Simulation summary

Ni3Sn-type Ti3In / HSE06 / lowest optical phonon at the zone centre (negative if imaginary) 85.95 cm⁻¹
TaVCrRu (space group P4mm, #99) / PBEsol+DMFT / largest lasting moment of a d shell in the paramagnet 0.122 μB / largest instantaneous moment of a d shell 1.861 μB / mass enhancement of the quasiparticles 1.170
CdAt2 (space group R-3m, #166) / HSE06+D3 / theoretical smallest direct gap 2.377 eV
LaFBr2 (space group P63/mmc, #194), same cell size and shape as LaFI2 / HSE06+BSE (remark: doubtful) / binding energy of the lowest direct exciton 1.622 eV / energy of the lowest bright exciton 3.853 eV / refractive index at 589 nm with excitons 1.844
Cd5S4Se (space group Cm, #8) / r2SCAN / theoretical band gap 1.4 eV
ZrTi2AgN (space group P4/mmm, #123), uniaxial strain ∥ [110]: -1% / HSE06 / theoretical band gap 0.0 eV
BaRu2O6 (space group P-31m, #162) / PET-OMat-S (machine-learned potential) / volume 15 Å³/atom
YAuInGa4 (space group P4/mmm, #123) / LDA (remark: doubtful: it includes the strain energy of another functional's geometry) / formation energy -0.4 eV/atom
Zr2InS (space group R3m) / PBEsol / volume 20 Å³/atom
MgZrRu4 (space group F-43m, #216) / PET-OMAD-S (machine-learned potential) / volume 16 Å³/atom
Ta2Se3 (space group P21/m, #11), (010)-plane biaxial strain: -2% / PET-OMat-S (machine-learned potential) / lowest optical phonon at the zone centre (negative if imaginary) 73.99 cm⁻¹
wurtzite boron phosphide, uniaxial strain ∥ [0001]: -3.6% / LDA (remark: without LO-TO splitting) / highest zone-center phonon frequency 858 cm-1; vs observed: unstrained BP (zinc blende, F-43m): highest zone-centre phonon = 794 cm⁻¹ (300 K, Raman scattering)
AlB2-type calcium disilicide, under 5 GPa / BLYP / lowest optical phonon at the zone centre (negative if imaginary) -37.11 cm⁻¹
MgHgTe2 (space group P3m1, #156) / LDA+SOC (remark: without LO-TO splitting) / highest zone-center phonon frequency 267 cm-1
rutile germania (space group P42/mnm, #136), [001], [110] shear strain component = +6.75% / rigid-ion Morse (force field) / energy relative to the unstrained cell 22.80 meV/atom / shear stress 11.56 GPa
MgHg4Se4Te (space group I-4m2, #119), (001)-plane biaxial strain: +1.2% / PBEsol / lowest optical phonon at the zone centre (negative if imaginary) 16.57 cm⁻¹